First-principles data

2H-ScCuO2, -0.75% uniaxial strain parallel to [0001]
functional: HLE17
computed smallest direct gap: 3.052 eV
experiment: unstrained ScCuO2 (3-layer polytype, R-3m): optical gap 3.88 eV (powder, UV-vis absorption spectra)

CBrN in Imm2
functional: TASK
computed smallest direct gap: 6.356 eV